Computed values

Ni2AuSn2 (P3m1) (at 3 GPa) was studied in mBEEF, where its mean atomic volume equals 16.2 Å3/atom.

magnesium oxide (MgO) (No. 160) was studied in MACE-MPA-0 (machine-learned potential), where its mean atomic volume equals 12.1 Å3/atom. When MgO (Fm-3m) is measured, the volume is 9.34 Å³/atom (296 K, diffraction).

Within MEAM (force field), L12 Fe3Pt ((111) plane strained biaxially by +1.5%) is found to have a mean atomic volume of 12.8 Å3/atom. In the lab, unstrained Fe3Pt (Pm-3m) shows a volume of 12.97 Å³/atom (diffraction).

Ti2InC (P63/mmc) (-1.5% uniaxial strain along [0001]) was studied in LDA, where its mean atomic volume equals 14.2 Å3/atom.

Within r2SCAN, Cu3Al (No. 123) is found to have a mean atomic volume of 12.1 Å3/atom.

Within MACE-MPA-0 (machine-learned potential), Mg6NbV2Pb3 (No. 12) is found to have a mean atomic volume of 21.2 Å3/atom.

Within vdW-DF, ZrPt2S2Se4 (No. 156) is found to have a mean atomic volume of 24.7 Å3/atom.

MoCu3 (No. 123) was studied in LDA, where its mean atomic volume equals 12.0 Å3/atom.